Computed values

BiGaO$_{3}$ (Pcca), Hf on the Bi site, substituted fraction x = 1/8 by PBEsol -> calculated widest band gap in the vicinity of the Fermi level 1.325 eV, calculated occupied-unoccupied gap 0.074 eV
Cs3RbK2Bi2 (P3m1) by HSE06 -> calculated widest band gap in the vicinity of the Fermi level 0.437 eV, calculated occupied-unoccupied gap 0.437 eV
AgAuGa$_{2}$Se$_{4}$ (I-4) by HSE06 -> calculated widest band gap in the vicinity of the Fermi level 0.782 eV, calculated occupied-unoccupied gap 0.782 eV
HfSn$_{3}$S$_{5}$Se$_{3}$ (Pm) by HSE06+D3(BJ) -> calculated widest band gap in the vicinity of the Fermi level 1.062 eV, calculated occupied-unoccupied gap 1.062 eV
Rb$_{2}$Zn$_{2}$OS$_{2}$ (C2/m) by GAM -> calculated widest band gap in the vicinity of the Fermi level 2.592 eV, calculated occupied-unoccupied gap 2.592 eV
SnSb$_{2}$Te$_{4}$ (R-3m), Ag on the Sb site, substituted fraction x = 1/8 by HSE06 -> calculated widest band gap in the vicinity of the Fermi level 0.565 eV, calculated occupied-unoccupied gap 0.000 eV
cinnabar (HgS), Au on the Hg site, substituted fraction x = 1/12 by LDA -> calculated widest band gap in the vicinity of the Fermi level 0.839 eV, calculated occupied-unoccupied gap 0.000 eV; vs lab value: undoped HgS (P3221): band gap 2.0 eV
Ga2GeO5 (Pnnm), Cd substituting for Ga (6-fold site), 1 in 8 by r2SCAN+rVV10 (remark: doubtful: the moment doesn't fit the electron count, so bands are partly filled on this k-mesh) -> calculated widest band gap in the vicinity of the Fermi level 2.463 eV, calculated occupied-unoccupied gap 0.000 eV
Ag$_{2}$Cr$_{3}$TaS$_{8}$ (R-3m), neutral Cr vacancy, 28 atoms/cell by HSE06 (remark: doubtful: the moment doesn't fit the electron count, so bands are partly filled on this k-mesh) -> calculated widest band gap in the vicinity of the Fermi level 0.364 eV, calculated occupied-unoccupied gap 0.000 eV, total spin moment per cell 12.25 μB, maximum site-projected spin moment 3.081 μB
Sr$_{3}$NiPtO$_{6}$ (R-3c), neutral Sr vacancy, 44 atoms/cell by r2SCAN+rVV10 -> calculated widest band gap in the vicinity of the Fermi level 1.182 eV, calculated occupied-unoccupied gap 0.000 eV
LuTlS$_{2}$ (R-3m) by DD-RSH-CAM -> calculated widest band gap in the vicinity of the Fermi level 1.966 eV, calculated occupied-unoccupied gap 1.966 eV
ordered In$_{0.875}$Al$_{0.125}$P$_{0.5}$As$_{0.5}$ (Cm) by B1WC -> calculated widest band gap in the vicinity of the Fermi level 0.919 eV, calculated occupied-unoccupied gap 0.919 eV